monticellite (calcium magnesium orthosilicate); MS2; average volume per atom: 12.1 Å3/atom [experiment: volume 12.24 Å³/atom (diffraction)]
HoPO4 in I41/amd; vdW-DF2; average volume per atom: 12.6 Å3/atom [experiment: volume 11.86 Å³/atom (diffraction)]
Tl₂TeI₆ in P2₁/c, No. 14; r²SCAN+D4; average volume per atom: 41.6 Å3/atom [experiment: volume 40.12 Å³/atom (diffraction)]
molybdenum sesquisulfide in P2₁/m, No. 11; PBE+U; average volume per atom: 21.0 Å3/atom [experiment: volume 16.48 Å³/atom (diffraction)]
pentatitanium trisilicide in P6₃/mcm, No. 193; r²SCAN+D3; average volume per atom: 15.0 Å3/atom [experiment: volume 15.57 Å³/atom (diffraction)]
kamiokite (Mo₃Fe₂O₈); optB86b-vdW; average volume per atom: 11.0 Å3/atom [experiment: volume 11.16 Å³/atom (diffraction)]
scacchite (manganese chloride) in R-3m, No. 166; revPBE+D3 (remark: D3 may have made this false); average volume per atom: 21.9 Å3/atom
triclinic copper tungstate in P-1, No. 2; r²SCAN+D4; average volume per atom: 11.0 Å3/atom [experiment: volume 11.02 Å³/atom (diffraction)]